Computed values

Q: What does PBE+D3(BJ) give for nevskite (bismuth monoselenide) (-1.5% biaxial strain in the (0001) plane)?
A: The V/N is 28.8 Å^3/atom.
Experiment gives unstrained BiSe (Fm-3m) a volume of 26.87 Å³/atom (diffraction).

Task: estimate the DFT (PBE) result for BiZrBaNaO₆ (P4₂/mmc, #131).
Answer: relative energy E_rel (reference: F-43m ordering) 0.548 meV atom⁻¹

Task: estimate the DFT (PBE) result for vacancy-ordered double perovskite caesium hexachlorogermanate.
Answer: lowest q = 0 optical phonon frequency ν_opt (minus sign if imaginary) 43.51 1/cm, ⟨ε∞⟩ 2.731, n_avg (long-wavelength limit, mean over directions) 1.652 and extraordinary minus ordinary refractive index 0.000
When Cs2GeCl6 (Fm-3m) is measured, the refractive index is 1.68 (I1_1, at 589 nm).

Q: What does PBE+D3(BJ) give for the niobium tungsten telluride NbWTe₄ (Pmn2₁, #31) (+2.4% biaxial strain in the (100) plane)?
A: The a-axis length is 3.457 Å, the b-axis lattice constant is 6.620 Å, the cell length c is 13.48 Å, the mass density is 8.472 g/cm3, the nearest-neighbor distance averaged over all atoms is 2.769 Å and the shortest Nb nearest-neighbour distance is 2.761 Å.

Task: estimate the DFT (PBEsol) result for ordered Si₀.₅Ge₀.₅ (Cm, #8) (at 1.5 GPa).
Answer: lowest q = 0 optical phonon frequency ν_opt (minus sign if imaginary) 83.83 1/cm

Q: What does PET-OMat-S (machine-learned potential) give for CdSnSeTe (Pmm2)?
A: The formation energy is -0.36 eV atom⁻¹.

Task: estimate the HSEsol result for BaMgGe (F-43m).
Answer: calculated direct band gap 1.120 eV

Q: What does PET-MAD-S 1.6 (machine-learned potential) give for ordered Al₀.₅Ga₀.₅N (P3m1, #156) (-3% biaxial strain in the (11-20) plane)?
A: The lowest q = 0 optical phonon frequency ν_opt (minus sign if imaginary) is 189.2 1/cm.

Q: What does r2SCAN meta-GGA give for the cadmium magnesium tungsten oxide Cd₂MgWO₆ (I4/m, #87)?
A: The V/N is 11.5 Å^3/atom.

Q: What does DFT (PBEsol) give for ordered NiGe₀.₁₂₅Si₀.₈₇₅ (Cm, #8)?
A: The formation energy is -0.56 eV atom⁻¹.

Q: What does PBE+rVV10L give for the Fe-Ni compound FeNi (P4/mmm, #123) (on the lattice of FePt)?
A: The mean density of states in a window of roughly ±0.2 eV centred on EF is 0.895 states/eV per atom, the mean Fermi speed is 3.823 10⁵ m/s, the spin polarization near EF is -61.90 % and the maximum atom-resolved spin moment is 2.914 μB.
In experiments on unstrained Fe0.5Ni0.5 (alloy, Fm-3m), the ordered moment is 2.6 μB (for Fe, neutron diffraction and magnetometry).

Q: What does AM05 give for FeCoNi2 (R-3m) (-1.5% biaxial strain in the (0001) plane, other dimensions held)?
A: The mean density of states in a window of roughly ±0.2 eV centred on EF is 1.054 states/eV per atom, the mean Fermi speed is 3.077 10⁵ m/s, the spin polarization near EF is -59.63 %, the maximum atom-resolved spin moment is 2.253 μB, the strain energy is 8.357 meV atom⁻¹ and the average of the two in-plane principal stresses (tension taken as positive) is -8.722 GPa.

Task: estimate the r2SCAN meta-GGA result for ordered Ba₀.₅Sr₀.₅TiO₃ (Pmm2, #25) (+0.8% uniaxial strain along [001]).
Answer: conduction-band effective mass 0.71 mₑ

Task: estimate the DFT (PBE) result for ordered NaPbCl₁.₅I₁.₅ (P-4m2, #115).
Answer: orientationally averaged effective hole mass (harmonic average) 0.655 mₑ

Task: estimate the HSE06@PBE result for a 2D form of ordered InSe₀.₅S₀.₅ (remark: doubtful).
Answer: VBM depth below vacuum 6.72 eV

Task: estimate the DFT (PBE) result for ordered Na₂AuSb₀.₅As₀.₅ (Amm2, #38) (+1.5% biaxial strain in the (100) plane).
Answer: orientationally averaged effective hole mass (harmonic average) 0.324 mₑ, strain energy 1.589 meV atom⁻¹ and average of the two in-plane principal stresses (tension taken as positive) 0.753 GPa